First-principles data

Ca2CdZnO2S2 (P3m1, #156)
functional: HSEsol
calculated bandgap energy: 3.00 eV

MnFe5Al6 (P4/mmm, #123), [110]–[001] shear strain: +1.12%
functional: LDA
density of states within about 0.4 eV of the Fermi energy: 1.180 states/eV per atom
near-EF spin polarization: -45.93 %
maximum spin magnetic moment on a single atom: 1.989 μ_B

C10H14O4Pt (P-1)
functional: HSE06+D3
volume per atom: 9.3 Å^3/atom
measured: volume = 9.54 Å³/atom (200 K, diffraction)

CoPdNi3 (Imm2, #44), uniaxial strain ∥ [001]: +1.2%
functional: r2SCAN
magnetic moment: 0.89 μ_B/atom

LiNdSe2 (R-3m, #166)
functional: r2SCAN
magnetic moment: 0.75 μ_B/atom

BaSrYVO6 (I-4, #82), lattice parameters set to BaSrYTaO6 values
functional: PBEsol
remark: doubtful
directionally averaged hole effective mass (harmonic mean): 2.120 m0

HfZrTiSe6 (P312, #149), biaxially strained by +1% in the (0001) plane
functional: HSE06+D3
calculated direct gap Eg,dir: 1.435 eV
energy difference ΔE with respect to the unstrained lattice: 1.917 meV per atom
mean in-plane stress σ∥ (positive = tensile): 1.351 GPa

SrHSeBr (Cmc21, #36), lattice parameters set to BaHSeBr values
functional: r2SCANh
calculated direct gap Eg,dir: 4.380 eV

Rb2SBr4 (I4/mmm, #139), [100]–[001] shear strain: +3%
functional: HSE06
calculated bandgap energy: 3.13 eV

Y3NbO7 (Cmcm)
functional: evGW0@r2SCAN
calculated direct gap Eg,dir: 5.041 eV

Sc4ZrSe (C2/c, #15)
functional: LDA
remark: doubtful: it includes the strain energy of another functional's geometry
ΔHf: -0.41 eV/atom

BiMn2F9 (P-3m1, #164)
functional: PET-OMat-S (machine-learned potential)
volume per atom: 17.5 Å^3/atom

HgBe4S5 (I-4, #82)
functional: r2SCAN
calculated bandgap energy: 3.59 eV

MnFeSn (Pnma, #62)
functional: SevenNet-l3i5 (machine-learned potential)
volume per atom: 15.3 Å^3/atom

BiZnPTe (R-3m, #166)
functional: TPSSh
calculated direct gap Eg,dir: 0.949 eV

InAlCl6 (C2)
functional: r2SCAN+D3(BJ)
directionally averaged hole effective mass (harmonic mean): 2.119 m0
median of the energy distribution of optical transitions: 10.10 eV

Ti2Mn2Ir2GaSi (C222, #21), ferromagnetic alignment
functional: HSE06
calculated bandgap energy: 0.00 eV

B3Al5As3Sb5 (R3m, #160)
functional: PBEsol
ΔHf: 0.14 eV/atom

CsGeBiCl6 (P312, #149)
functional: r2SCAN
remark: without LO-TO splitting
highest Γ-point phonon frequency: 246 cm-1

PSnF7 (P-1)
functional: r2SCAN+rVV10
remark: doubtful
average electron effective mass: 1.28 m0

Cu4ZnHgGe2S2Se6 (Cm, #8), biaxially strained by +1.5% in the (001) plane
functional: SevenNet-l3i5+D3(BJ) (machine-learned potential)
volume per atom: 21.7 Å^3/atom

Ge2H6O2Se (Cmcm), on the lattice of Ge2H6O2S
functional: PBEsol+D3(BJ)
calculated bandgap energy: 2.51 eV

Ru6Ag6CuNi3 (Fmm2, #42), [001]–[100] shear strain: +6.75%
functional: r2SCAN+SOC
calculated bandgap energy: 0.00 eV

W3CoNi4 (P4/mmm, #123)
functional: LDA
magnetic moment: 0.28 μ_B/atom